DFT results

GaAl2P2As in I-4m2, #119 by SCAN => calculated band gap Eg 1.8 eV
W7Ti in Pm-3 by GGA-PBEsol => mass density 17.44 g/cm³, mean NN distance 2.584 angstrom, lattice constant a 5.028 angstrom, avg. NN distance at the Ti site (12 neighbors) 2.809 angstrom
ScInAlN3 in P3m1, #156 by GGA-PBEsol => C33 438.9 GPa, C44 111.8 GPa, Hill-averaged Poisson ratio 0.251, longitudinal sound speed in the polycrystalline material 8.033 km s⁻¹, polycrystalline transverse sound velocity 4.634 km s⁻¹, ΘD (elastic) 695.7 K
Zr3ScN4 in Pm-3m, #221 by PET-OMAD-S (machine-learned potential) => polycrystalline transverse sound velocity 4.810 km s⁻¹, ΘD (elastic) 700.9 K
diberyllium carbide in Fm-3m, #225, under 10 GPa pressure by r²SCAN => volume 6 Å³/atom [lab value: Be2C (Fm-3m) at ambient pressure: volume = 6.77 Å³/atom (diffraction)]
B2 cobalt monoaluminide in Pm-3m, #221 by GGA-PBEsol => Hill-averaged Poisson ratio 0.246, longitudinal sound speed in the polycrystalline material 7.459 km s⁻¹, polycrystalline transverse sound velocity 4.330 km s⁻¹, ΘD (elastic) 638.5 K [lab value: Debye temperature = 630 K (calorimetric, adiabatic low-temperature calorimetry)]
w-aluminium nitride, under 15 GPa pressure by PET-OMAD-S (machine-learned potential) => compression modulus 255 GPa [lab value: AlN (wurtzite, P63mc) at ambient pressure: bulk modulus = 210 GPa (300 K)]
HfZrTi2N4 in I-4m2, #119 by GGA-PBE => calculated band gap Eg 0.0 eV
fluorite-type LuH2 in Fm-3m, +0.75% biaxial strain in the (001) plane by GGA-PBEsol => calculated band gap Eg 0.0 eV [lab value: unstrained LuH2 (cubic fluorite, Fm-3m): band gap = 0 eV (metallic, no gap)]
Ba3Sr in Fm-3m, #225 by GGA-PBEsol => compression modulus 10 GPa
zinc-blende carborundum by rSCAN (remark: doubtful: it includes the strain energy of another functional's geometry) => total energy per atom referenced to the wurtzite (B4) structure -3.72 meV atom⁻¹
In2NP in R3m by GGA-PBEsol => density of electronic states g(E) within roughly 0.2 eV on either side of the Fermi level 0.129 states/eV per atom